Simulation summary

| Formula | Space group | System | Method | Remark | Result | observed |
|---|---|---|---|---|---|---|
| SbGaSe2Te | No. 160 | two-dimensional structure, 1-layer-thick film | PBEsol+D3(BJ) | doubtful | electron affinity 4.39 eV | - |
| SnSiO4 | No. 113 | (100) slab, d_slab = 11.3 Å | r²SCAN | - | calculated smallest direct gap 2.785 eV | - |
| Sn2GeSi | No. 160 | neutral O at an interstitial site, 28-atom supercell, referenced to the pure elements | GGA-PBE | - | formation energy -2.95 eV | - |
| Zn4MgO5 | No. 44 | - | r²SCAN | - | mean electronic relative permittivity 3.974; long-wavelength refractive index (mean over directions) 1.994 | - |
| Sn5Ge3 | No. 215 | - | GGA-PBE | - | density 5.341 g/cm³; mean distance to the nearest neighbour 2.723 Å; lattice constant a 6.318 Å; mean distance from Ge to its 4 nearest neighbours 2.709 Å; mean distance from Sn to its 4 nearest neighbours 2.753 Å | - |
| GaLiSSe | No. 156 | - | MACE-MPA-0 (machine-learned potential) | - | shear modulus (Hill average) 25.57 GPa; Young's modulus (Hill average) 66.41 GPa; elastic constant C11 115.2 GPa; elastic constant C12 56.38 GPa; elastic constant C13 17.29 GPa; elastic constant C33 94.05 GPa | - |
| MoW2NbS8 | No. 25 | neutral missing S atom (site 4 of 4), simulation box of 24 atoms | r2SCAN+rVV10 | doubtful | density of states within about 0.4 eV of the Fermi level 0.262 states/eV per atom | - |
| PtInGa | F-43m | neutral Pt-on-Ga antisite, 24-atom cell, from the pure elements | GGA-PBEsol | - | formation energy 0.52 eV | - |
| hexagonal MoTe2 | - | - | r2SCAN+rVV10 | - | hole mass (harmonic mean over directions) 1.344 m_e | - |
| TaAlCSi | No. 160 | (11-20) slab, d_slab = 7.6 Å | r²SCAN | - | density of states within about 0.2 eV of the Fermi level 0.191 states/eV per atom | - |
| wurtzite CdSe | - | (10-10) slab, d_slab = 7.5 Å | GGA-PBE | - | ionization potential 5.64 eV | CdSe (P63mc): ionisation energy 6.65 eV |
| PtPdGe2 | Pmn21 | - | MACE-MPA-0 (machine-learned potential) | - | volume 16.6 Å³ per atom | - |
| GeSi9 | No. 8 | substitutional P impurity at the Si site (site 1 of 5), 1 of 27 replaced | GGA-PBEsol | - | substitution energy 0.23 eV | - |
| Cu2Sb | - | (100) film, about 8 Å thick | r²SCAN | - | work function 4.75 eV | - |
| beta-cristobalite SiO2 | No. 122 | (110) slab, d_slab = 8.8 Å | PBE+D3(BJ) | doubtful: it includes the strain energy of another functional's geometry | surface energy 2.04 J/m² | SiO2 (amorphous): mean surface energy 0.259 J/m² (296 K, surface enthalpy, dried precipitated silica gel, heat of solution calorimetry) |
| AlGa2As3 | No. 44 | (100) slab, d_slab = 4.0 Å | HSE06@PBE | - | electron affinity 3.35 eV | - |
| InGaTe2 | Pm | sheet, 1 layer | r2SCAN+rVV10 | - | calculated band gap 1.78 eV | - |
| Ga2InP2As | No. 156 | substitutional S impurity at the P site (next to 4 Ga), 1 of 8 replaced | GGA-PBEsol | - | lattice constant a 4.029 Å; lattice constant c 9.791 Å; mean distance from the doped site to its 4 nearest neighbours 2.498 Å; change in volume per atom 1.151 % | - |
| LaLi3CSe | No. 8 | substitutional P impurity at the Se site, 1 of 4 replaced | PBE+D3(BJ) | doubtful | net spin moment of the cell 0.281 μB; largest spin moment on one atom 0.056 μB | - |
| W4Se5S3 | No. 8 | substitutional Bi impurity at the Se site (site 3 of 5), 1 of 10 replaced | GGA-PBE | doubtful: the moment doesn't fit the electron count, so bands are partly filled on this k-mesh | calculated widest gap near the Fermi level 0.619 eV; calculated gap between filled and empty levels 0.000 eV | - |
| Zr6AlSn | Pm-3 | - | DFT-LDA | - | density of states within about 0.4 eV of the Fermi level 1.225 states/eV per atom | - |
| Al5AsSb4 | No. 160 | - | r2SCAN+D3(BJ) | - | hole mass (harmonic mean over directions) 0.219 m_e | - |
| open-framework Si (Si24) | - | (001) slab, d_slab = 12.8 Å, hydrogen termination | AM05 | - | ionization potential 4.30 eV | - |
| wurtzite BP | P63mc | - | HSE06@PBE | - | calculated smallest direct gap 3.594 eV | BP (F-43m): smallest direct gap 4.25 eV (film, photo- and electroreflectance) |